formula & space group & system & method & average volume per atom [Å³ per atom] & experiment \\
\hline
Al2TaC2 & Immm & at 4.5 GPa & PBEsol & 11.5 & - \\
monoclinic scandium oxide (ScO$_{2}$) & C2/m, monoclinic & under biaxial strain of +1.2% in the (001) plane & SevenNet-l3i5+D3(BJ) (machine-learned potential) & 10.8 & - \\
orthorhombic SiO$_{2}$ & Ama2, orthorhombic & 8 GPa & PBEsol & 12.3 & SiO2 (P3221) at ambient pressure: volume = 13.03 Å³/atom (diffraction) \\
Ni4BGe & P4/mmm & - & PET-OMat-S (machine-learned potential) & 11.5 & - \\
triclinic lead tin telluride (PbSnTe$_{2}$) & P$\bar{1}$, triclinic & P$\bar{1}$ atomic arrangement & rev-vdW-DF2 & 32.9 & - \\
ScNiBi2 & P4/nmm & - & PET-OMat-S (machine-learned potential) & 22.5 & - \\
orthorhombic ordered W$_{0.5}$Mo$_{0.5}$ & Cmm2, orthorhombic & - & PBEsol & 15.5 & - \\
Hf2Zr2SSe7 & P3m1 & - & r2SCAN+rVV10 & 25.1 & - \\
monoclinic Cs$_{2}$H$_{2}$Te & C2/c, monoclinic & under biaxial strain of -1% in the (010) plane & r2SCAN & 35.3 & - \\
CaLa2Ag6 & P6/mmm & - & r2SCAN & 24.5 & - \\
Sr2TiBiSe6 & R-3 & - & r2SCAN & 28.3 & - \\
hexagonal calcium silver arsenide (CaAgAs) & P$\bar{6}$2m, hexagonal & - & MS-PBEl & 21.7 & volume = 21.32 Å³/atom (diffraction) \\
orthorhombic SnHg$_{5}$Se$_{4}$Te$_{2}$ & Pmm2, orthorhombic & - & PET-MAD-S 1.6 (machine-learned potential) & 26.5 & - \\
tetragonal scandium palladium telluride (ScPd$_{6}$Te) & P4/mmm, tetragonal & - & r2SCAN & 16.2 & - \\
tetragonal VLaO$_{4}$ & - & under biaxial strain of +2.25% in the (001) plane & HSE06 & 15.6 & unstrained VLaO4 (P21/c): volume = 13.90 Å³/atom (293 K, diffraction) \\
orthorhombic cobalt vanadium oxide (CoVO$_{4}$) & Cmmm, orthorhombic & under biaxial strain of -2% in the (100) plane & r2SCAN & 8.8 & - \\
LaPb2TaO6 & I4/m & at 6 GPa & HSE06 & 14.7 & - \\
Pb2Se3 & R-3c & - & vdW-DF-C09 & 31.2 & - \\
monoclinic lanthanum silver sulfide (La$_{4}$AgS$_{7}$) & C2/m, monoclinic & - & SevenNet-0 (machine-learned potential) & 25.1 & - \\
tetragonal tantalum nickel arsenide (TaNi$_{6}$As) & P4/mmm, tetragonal & - & r2SCAN & 11.7 & - \\
tetragonal Ti-V-In compound Ti$_{4}$VIn$_{3}$ & I4/mmm, tetragonal & - & r2SCAN+SOC & 17.9 & - \\
trigonal lanthanum yttrium lutetium oxide (La$_{3}$YLu$_{2}$O$_{9}$) & P3m1, trigonal & under biaxial strain of -3% in the (10$\bar{1}$0) plane & r2SCAN & 14.5 & - \\
trigonal Sn$_{3}$TiSSe$_{7}$ & P3m1, trigonal & 1 GPa & LDA & 22.6 & - \\
monoclinic Rh-Pt-Cu compound Rh$_{3}$PtCu$_{4}$ & P2/m, monoclinic & 12 GPa & PBEsol & 12.2 & - \\